Computed values

Crystal; Space group; System; Functional; Volume [Å³ per atom]; expt.
barium titanium trisulfide (BaTiS3); P63/mmc; -; PET-OMat-S (machine-learned potential); 23.4; volume 22.92 Å³/atom (diffraction)
HfPbCSn; P3m1; -; MACE-MPA-0 (machine-learned potential); 22.0; -
O10Ta3V; Pm; -; LDA; 15.8; -
Cl8Li6Mg; Fm-3m; (110) in-plane biaxial strain of -0.75%; PET-OMAD-S (machine-learned potential); 17.4; -
Hg2STe; P4/nmm; at a pressure of 3 GPa; PBEsol; 23.2; -
Co3Ge2PtSi2; Pm; uniaxial [001] strain of -2%; PET-OMat-S (machine-learned potential); 13.4; -
Al2B2N3Sb; Pmm2; -; rev-vdW-DF2; 13.2; -
hafnium zirconate (HfZrO4); R-3m; -; r2SCAN; 10.8; -